formula & symmetry & system & theory & remark & result & experimental value \\
\hline
Rb2VBr5 & I4mm & -2.4% uniaxial strain along [001] & mBEEF & doubtful: the average over energy may be far from the value at the Fermi level itself, and can even change the other way & electronic density of states near the Fermi level (within about 0.2 eV) 0.696 states/eV per atom & - \\
rock-salt yttrium monoselenide & No. 225 & pressurized to 3 GPa & rSCAN & - & electronic density of states near the Fermi level (within about 0.2 eV) 0.469 states/eV per atom; average Fermi velocity 8.903 10⁵ m/s & - \\
1T-niobium diselenide & - & uniaxially strained by +1.2% along [1$\bar{1}$00] & HSE06+D3(BJ) & - & electronic density of states near the Fermi level (within about 0.2 eV) 0.516 states/eV per atom; average Fermi velocity 5.285 10⁵ m/s & - \\
Au2 La1 Li2 & No. 139 & +0.8% biaxial strain parallel to (001) & WC & - & electronic density of states near the Fermi level (within about 0.2 eV) 0.486 states/eV per atom & - \\
Zr2PdMn3Al2 & P3m1 & - & DFT-HSE06 & - & electronic density of states near the Fermi level (within about 0.2 eV) 0.264 states/eV per atom; spin polarization ratio near the Fermi energy -7.39 %; largest atomic spin magnetic moment 4.090 Bohr magnetons & - \\
WTi2S6 & P-31m & - & DFT-r2SCAN & - & electronic density of states near the Fermi level (within about 0.2 eV) 0.214 states/eV per atom; largest atomic spin magnetic moment 1.181 Bohr magnetons & - \\
Al4 Pt1 Ru3 & No. 166 & - & rev-vdW-DF2 & - & electronic density of states near the Fermi level (within about 0.2 eV) 0.365 states/eV per atom & - \\
Mo3 S2 Se2 & No. 12 & - & DFT-r2SCAN & - & electronic density of states near the Fermi level (within about 0.2 eV) 0.660 states/eV per atom & - \\
Co2 Te1 & No. 63 & - & rev-vdW-DF2 & - & electronic density of states near the Fermi level (within about 0.2 eV) 0.667 states/eV per atom; spin polarization ratio near the Fermi energy 35.71 %; largest atomic spin magnetic moment 1.239 Bohr magnetons; MAE per atom (> 0 for easy axis) 0.613 meV atom⁻¹; magnetocrystalline anisotropy constant K (K > 0 for an easy axis) 5.671 MJ/m³; orbital moment m$_{orb}$ of the most strongly magnetic element 0.047 Bohr magnetons & - \\
C1 In1 N2 Ti4 & No. 187 & in the unit cell of Ti$_{4}$AlCN$_{2}$ & DFT-r2SCAN & - & electronic density of states near the Fermi level (within about 0.2 eV) 0.425 states/eV per atom & - \\
Al1 In1 N1 Sb1 & No. 156 & - & DFT-PBEsol & - & electronic density of states near the Fermi level (within about 0.2 eV) 0.298 states/eV per atom & - \\
Al2 Np1 Pd5 & No. 139 & - & MVS & not the ground state & electronic density of states near the Fermi level (within about 0.2 eV) 0.519 states/eV per atom; spin polarization ratio near the Fermi energy 58.58 %; largest atomic spin magnetic moment 3.494 Bohr magnetons & - \\
Fe5 Mn2 Pd1 & No. 44 & - & DFT-PBEsol & not the ground state & electronic density of states near the Fermi level (within about 0.2 eV) 1.139 states/eV per atom; spin polarization ratio near the Fermi energy -4.99 %; largest atomic spin magnetic moment 2.224 Bohr magnetons & - \\
Al2 N1 Sn1 & No. 194 & in the unit cell of Sc$_{2}$SnN & SG4 & - & electronic density of states near the Fermi level (within about 0.2 eV) 0.489 states/eV per atom & - \\
Pd & Fm-3m & +1.5% biaxial strain in the (111) plane, other dimensions held & DFT-PBEsol & - & electronic density of states near the Fermi level (within about 0.2 eV) 2.295 states/eV per atom; average Fermi velocity 2.877 10⁵ m/s; E$_{strain}$ 8.672 meV atom⁻¹; average in-plane stress (tensile positive) 6.041 GPa & - \\
Al1 B2 V2 & No. 65 & in the unit cell of Mn$_{2}$AlB$_{2}$ & DFT-r2SCAN & - & electronic density of states near the Fermi level (within about 0.2 eV) 0.581 states/eV per atom; spin polarization ratio near the Fermi energy -1.97 %; largest atomic spin magnetic moment 0.509 Bohr magnetons & - \\
AlB4Sb3As2 & R3m & - & DFT-r2SCAN & - & electronic density of states near the Fermi level (within about 0.2 eV) 0.161 states/eV per atom & - \\
Co3 Mo1 W2 & No. 25 & pressurized to 6 GPa & rev-vdW-DF2 & - & electronic density of states near the Fermi level (within about 0.2 eV) 1.137 states/eV per atom & - \\
C1 Si6 Sn3 & No. 44 & +1% biaxial strain parallel to (001) & DFT-PBEsol & doubtful: the k-mesh, or the interpolation on it, may be too coarse & electronic density of states near the Fermi level (within about 0.2 eV) 0.135 states/eV per atom & - \\
Al2 C3 Ti2 & No. 12 & - & WC & - & electronic density of states near the Fermi level (within about 0.2 eV) 0.398 states/eV per atom & - \\
manganese aluminum (MnAl) & No. 221 & - & DFT-PBEsol & - & electronic density of states near the Fermi level (within about 0.2 eV) 1.040 states/eV per atom; average Fermi velocity 2.636 10⁵ m/s; spin polarization ratio near the Fermi energy -82.18 %; largest atomic spin magnetic moment 1.822 Bohr magnetons & MnAl (τ, P4/mmm): ordered moment 1.94 μB (for Mn) \\
Pd4 W1 & No. 166 & - & DFT (LDA) & - & electronic density of states near the Fermi level (within about 0.2 eV) 1.133 states/eV per atom & - \\
diiron boride (Fe$_{2}$B) & No. 140 & +2.4% biaxial strain parallel to (001) & PBEsol+SOC & - & electronic density of states near the Fermi level (within about 0.2 eV) 0.841 states/eV per atom; largest atomic spin magnetic moment 1.794 Bohr magnetons; highest atom-resolved orbital moment m$_{L}$ in absolute value 0.042 Bohr magnetons & unstrained Fe2B (tetragonal CuAl2-type, I4/mcm): ordered moment 1.9 μB (for Fe) \\
TiCo7 & Fm-3m & - & DFT-PBEsol & - & electronic density of states near the Fermi level (within about 0.2 eV) 1.231 states/eV per atom; spin polarization ratio near the Fermi energy -46.79 %; Hill-averaged shear modulus G$_{H}$ 102.5 GPa; aggregate Young's modulus Y (VRH) 265.9 GPa; C11 295.1 GPa; C12 180.7 GPa & - \\